| compound | symmetry | system | method | remark | result | experiment |
|---|---|---|---|---|---|---|
| Ta3Nb3Si4 | #38 | - | MACE-MPA-0 (machine-learned potential) | - | ΔE_f -0.63 eV atom⁻¹ | - |
| Ca3ZnO4 | #166 | - | LDA (VWN) | - | hole effective mass (harmonic mean over directions) 0.898 m_0 | - |
| Mg3Cd5 | #156 | +1.5% uniaxial deformation along [1-100] | DFT-PBE | - | N(E) within ~0.2 eV of E_F 0.348 states/eV per atom | - |
| LiFe2Tl | #194 | - | DFT-PBE | - | N(E) within ~0.2 eV of E_F 0.825 states/eV per atom; spin polarisation in the vicinity of the Fermi level -50.10 %; largest atomic spin magnetic moment 2.398 μB | - |
| Ge3Si5 | #35 | -0.8% uniaxial deformation along [010] | DFT-PBEsol | - | calculated minimum vertical band gap 0.239 eV | - |
| PdBrCl | #9 | -2% uniaxial deformation along [100] | rev-vdW-DF2 | - | lattice parameter a 12.12 Å; lattice constant b 3.876 Å; c 6.488 Å; mass density 4.937 g/cm³; mean nearest-neighbour (NN) spacing 2.371 Å; min. Pd–1NN distance 2.338 Å | - |
| LaCuOSe | P4/nmm | -2.4% biaxial strain in the (001) plane, other dimensions held | HSEsol | - | calculated minimum vertical band gap 2.597 eV | unstrained LaCuOSe (P4/nmm): band gap 2.82 eV |
| NbMo | #65 | - | DFT-PBEsol | without LO-TO splitting | highest phonon wavenumber at q = 0 (without LO–TO splitting) 253 1/cm | - |
| Pt2Ge | #194 | at 5 gigapascals | DFT-PBE | - | calculated energy gap 0.00 eV | - |
| zinc-blende BeS | F-43m | -1% uniaxial strain along [001] | PBEsol+D3(BJ)-ATM | - | volume 13.8 A^3/atom | - |
| ReMo3S4Se4 | #6 | - | PBE+D3(BJ) | - | N(E) within ~0.4 eV of E_F 0.272 states/eV per atom | - |
| zinc-blende BeSe | F-43m | -1% uniaxial strain along [110] | DFT-PBEsol | - | ΔE vs. the undeformed cell 0.776 meV/atom; σ (uniaxial, tension positive) -1.411 GPa | - |
| CoCrCl6 | - | two-dimensional (2D) nanosheet, +4% uniaxial strain along the shortest lattice vector, other dimensions fixed | DFT-PBEsol | - | valence band maximum below the vacuum level 6.45 eV | - |
| tausonite (strontium titanium oxide) | - | -0.8% uniaxial deformation along [110] | DFT-PBE | - | ΔE vs. the undeformed cell 0.673 meV/atom; σ (uniaxial, tension positive) -2.172 GPa | - |
| In6TeS5 | - | sheet, +1.5% uniaxial strain along a shortest lattice vector, other dimensions held | DFT-PBEsol | - | electron band mass 0.22 m_0 | - |
| Ga2Al3 | #12 | -3.6% (001) biaxial strain | DFT-PBE | doubtful | ΔE vs. the undeformed cell 11.26 meV/atom | - |
| alpha-chromic oxide | - | -0.5% (0001) biaxial strain | DFT-PBEsol | - | out-of-plane strain ε_⊥ for the (0001) orientation 0.554 % | - |
| TaMoCuAl5 | #123 | -2% (001) biaxial strain | DFT-PBEsol | - | volume 14.5 A^3/atom | - |
| InGa3Se3S | #156 | - | PBEsol+D3(BJ) | - | calculated minimum vertical band gap 0.582 eV | - |
| Nb6CoZn6 | R-3m | - | DFT-PBE | - | largest atomic spin magnetic moment 1.190 μB | - |
| RbScMnF6 | #74 | - | DFT-r2SCAN | - | magnetic moment per atom 0.00 Bohr magnetons per atom | - |
| molybdenum disilicide | #225 | - | DFT-PBE | - | mass density 5.033 g/cm³; mean nearest-neighbour (NN) spacing 2.536 Å; lattice parameter a 5.856 Å; minimum nearest-neighbour distance for Mo 2.536 Å | MoSi2 (tetragonal C11, I4/mmm): density 6.3 g/cm³ (directly measured) |
| Mg6ZnS7 | R-3m | - | DFT-r2SCAN | - | calculated energy gap 2.40 eV | - |
| Bi5SbSe9 | - | two-dimensional (2D) nanosheet | DFT-PBEsol | - | lattice parameter a 4.090 Å; lattice constant b 21.28 Å; mean nearest-neighbour (NN) spacing 2.860 Å; height difference Δz between the highest and lowest atoms 6.992 Å | - |
| TaVO5 | I4mm | at 16 GPa | PET-OMAD-S (machine-learned potential) | - | volume 14.9 A^3/atom | TaVO5 (Pnma) at ambient pressure: volume 16.19 Å³/atom (diffraction) |
| delta′-dititanium nitride | #141 | -0.5% (100) biaxial strain | DFT-PBEsol | - | volume 12.3 A^3/atom | unstrained Ti2N (I41/amd): volume 12.58 Å³/atom (diffraction) |
| HfVN2 | #187 | -1.2% (0001) biaxial strain | PET-OMat-S (machine-learned potential) | - | ΔE vs. the undeformed cell 4.454 meV/atom; ⟨σ_∥⟩ (tension positive) -5.970 GPa | - |
| molybdenum mononitride | #194 | +1.6% uniaxial deformation along [11-20] | SevenNet-0 (machine-learned potential) | - | volume 10.3 A^3/atom | unstrained MoN (P63mc): volume 10.01 Å³/atom (diffraction) |
| Sn4SSe3 | Cc | - | rVV10 | doubtful: the k-mesh, or the interpolation on it, may be too coarse | ΔE_f -0.54 eV atom⁻¹ | - |
| PdNi3Ge2Si2 | #6 | at 10 gigapascals | DFT-PBEsol | - | N(E) within ~0.2 eV of E_F 0.268 states/eV per atom | - |
| Ga4Te2SeS | #156 | - | optB86b-vdW | doubtful: the gap is so narrow that the bands may be inverted | hole effective mass (harmonic mean over directions) 0.274 m_0 | - |
| 1T-hafnium disulphide | - | -1% (0001) biaxial strain | PBE+D3(BJ) | - | lattice parameter a 3.562 Å; c 5.776 Å; mass density 6.346 g/cm³; mean nearest-neighbour (NN) spacing 2.528 Å; min. S–1NN distance 2.528 Å; maximum distance from S to its first-shell neighbors 2.528 Å | unstrained HfS2 (P-3m1): a = 3.635, c = 5.856 Å, density 6.03 g/cm³ |